DFT results

In the lab, bulk AgGaSe2 (I-42d) shows a band gap of 1.8 eV (powder, optical band gap). When chalcopyrite AgGaSe₂(110) surface (thickness t = 6.3 Å) is calculated with vdW-DF-C09, the calculated minimum direct band gap is 1.512 eV.
When undoped AlAs (F-43m) is measured, the band gap is 2.16 eV. When a neutral Al vacancy (V_Al) in zinc-blende AlAs (simulation box of 32 atoms) is calculated with HSE (remark: doubtful: the moment doesn't fit the electron count, so bands are partly filled on this k-mesh), the calculated max. energy gap near EF is 1.570 eV, the calculated HOMO-LUMO energy gap ΔEHL is 0.000 eV, the net spin magnetic moment per cell is 0.750 Bohr magnetons and the largest local spin magnetic moment μ_spin is 0.083 Bohr magnetons.
When AgBiCrMoO₈ (I4̄, tetragonal) is calculated with r²SCAN (remark: doubtful: it includes the strain energy of another functional's geometry), the mixing energy relative to AgBiCr₂O₈ and AgBiMo₂O₈ in the I4̄ structure is -2.902 meV atom⁻¹.
We ran TPSS on As₂Ga₆PSb₃ (Pm, monoclinic) (remark: doubtful: it includes the strain energy of another functional's geometry) and found that its formation enthalpy is -0.21 eV/atom.
When a neutral Ti interstitial in Ti3MoN2 (Imm2) (under -3% of biaxial strain in the (001) plane ({001} on the underlying tetragonal axes), 30-atom cell) is calculated with r²SCAN, the average DOS within approximately ±0.4 eV of the Fermi level is 0.508 states/eV per atom.
When CoGe₅Ni₂Si (Imm2, orthorhombic) is calculated with DFT-LDA, the average DOS within approximately ±0.4 eV of the Fermi level is 0.371 states/eV per atom.
We ran PW91 on CoGeNiSi (P2₁, monoclinic) and found that its calculated bandgap is 0.00 eV.
We ran SCAN on a neutral O vacancy (V_O) (site 4 of 5) in HfO₆Pb₂Ti (Pmm2, orthorhombic) (supercell size: 30 atoms, reference: pure elements) (remark: doubtful: it includes the strain energy of another functional's geometry) and found that its formation energy is 5.17 eV.